DFT results

Ta2WCu (Fm-3m) by EAM (force field) (remark: without LO-TO splitting) -> highest-frequency Γ mode without LO–TO splitting 195 cm⁻¹
AsF4 (P1) by r2SCAN+D3(BJ) -> calculated band gap 5.5 eV
SnAs2Se2Te2 (R3m), on the lattice of SnSb2Se2Te2 by r2SCAN+rVV10 (remark: without LO-TO splitting) -> highest-frequency Γ mode without LO–TO splitting 179 cm⁻¹
LaPtAsO (P4/nmm) by vdW-DF-C09 -> near-Fermi-level density of states (DOS, window half-width ≈ 0.2 eV) 0.375 states/eV per atom
Mg2TaN3 (Cmc2_1, no. 36) by PBEsol (remark: without LO-TO splitting) -> highest-frequency Γ mode without LO–TO splitting 846 cm⁻¹
NiCuIn4 (P4/mmm, no. 123) by HSE06 -> incompressibility 76 GPa
SnSi3 (Cmcm, no. 63) by r2SCAN (remark: without LO-TO splitting) -> highest-frequency Γ mode without LO–TO splitting 477 cm⁻¹
Ba2Te2SeS3 (Fmm2, no. 42) by PET-OMAD-S (machine-learned potential) -> ΘD (elastic) 193.3 K
TiGaSi (Cmcm, no. 63), -1.2% biaxial strain in the (001) plane by r2SCAN -> lattice constant a 3.602 angstrom, b lattice parameter 13.43 angstrom, c-axis length 3.645 angstrom, density 5.488 g/cc, mean nearest-neighbor separation 2.542 angstrom, shortest Ga–neighbor distance in the first coordination shell 2.564 angstrom
InAl5Sb6 (P3m1, no. 156) by PBEsol -> volume per atom 30 Å3/atom
Mg2Cd3S2Te3 (Imm2, no. 44) by HSE06 -> ΔEf -0.9 eV per atom
SrCd2Si2 (I4/mmm) by PBEsol -> ΔEf -0.3 eV per atom
Ca2Cu3Ga (Cm, no. 8) by PET-OMat-S (machine-learned potential) -> frequency of the lowest Γ-point optical mode (negative values denote imaginary frequencies) 95.80 cm⁻¹
WTi3C4 (Pmm2, no. 25) by MACE-MPA-0 (machine-learned potential) -> ΔEf -0.3 eV per atom
Cu3Zn (Pmm2, no. 25) by PBEsol -> ΔEf -0.1 eV per atom; vs measured: Cu3Zn (phase not stated): formation enthalpy -30.1 kJ/mol (298 K)
Mg3CdTe4 (P-4m2, no. 115) by LDA -> frequency of the lowest Γ-point optical mode (negative values denote imaginary frequencies) 34.31 cm⁻¹
KHCl2 (I4/mcm, no. 140) by PBEsol -> density 2.011 g/cc, mean nearest-neighbor separation 1.976 angstrom, lattice constant a 6.839 angstrom, c-axis length 7.839 angstrom, average Cl-site bond length (first coordination sphere) 1.558 angstrom
Sc2GeTe (P6_3/mmc, no. 194), +3.6% uniaxial strain along [11-20] by HSE06 -> volume per atom 24 Å3/atom
Na2HfCl4Br2 (I4/m) by GW (G₀W₀@PBE) -> calculated band gap 6.3 eV
L12 Mg3In by vdW-DF -> near-Fermi-level density of states (DOS, window half-width ≈ 0.2 eV) 0.421 states/eV per atom, Fermi-surface average of vF 10.80 10⁵ m/s
BaPbI (R-3m, no. 166), +2% uniaxial strain along [11-20] by r2SCAN+D3(BJ) -> c-axis length 36.76 angstrom, density 5.928 g/cc, mean nearest-neighbor separation 3.314 angstrom, shortest Ba–neighbor distance in the first coordination shell 3.419 angstrom, longest Ba–X distance (X = first-shell neighbor) 3.546 angstrom, average Poisson strain -0.781 %
Rh8CuAu (P4/m, no. 83) by PBEsol -> ΔEf 0.1 eV per atom
KAg3ZrSe4 (P-43m, no. 215), +1.6% uniaxial strain along [110] by LDA -> strain energy Es -0.080 meV/atom, applied uniaxial stress (σ > 0 for tension) -0.059 GPa
Ca2Rh3Zn (R-3m, no. 166) by PBEsol (remark: without LO-TO splitting) -> highest-frequency Γ mode without LO–TO splitting 266 cm⁻¹
Mg2Y3Zn (P-3m1) by r2SCAN+SOC -> ΔEf -0.2 eV per atom
BN (P-6m2) by vdW-DF-cx (remark: without LO-TO splitting) -> highest-frequency Γ mode without LO–TO splitting 1386 cm⁻¹; vs measured: BN (hexagonal, AA' stacking, P63/mmc): highest zone-centre phonon 1366 cm⁻¹ (Raman spectroscopy)
CuZr2As3 (P-4m2, no. 115) by WC -> ΔEf -0.8 eV per atom
In2Al3P4Sb (R3m, no. 160), -1% biaxial strain in the (11-20) plane by PET-OMat-S (machine-learned potential) (remark: without LO-TO splitting) -> highest-frequency Γ mode without LO–TO splitting 433 cm⁻¹
Ti3RuAl3Sn2 (P-62m, no. 189) by PBEsol (remark: without LO-TO splitting) -> highest-frequency Γ mode without LO–TO splitting 381 cm⁻¹
MnP-type PtSi, +3% biaxial strain in the (100) plane by SevenNet-l3i5 (machine-learned potential) -> volume per atom 16 Å3/atom; vs measured: unstrained PtSi (Pnma): volume 14.79 Å³/atom (diffraction)
V2CuS4 (Imm2, no. 44), at 20 GPa by r2SCAN+D3(BJ)-ATM -> near-Fermi-level density of states (DOS, window half-width ≈ 0.2 eV) 0.572 states/eV per atom
MgCdSi2P4 (I-4, no. 82) by r2SCAN -> volume per atom 21 Å3/atom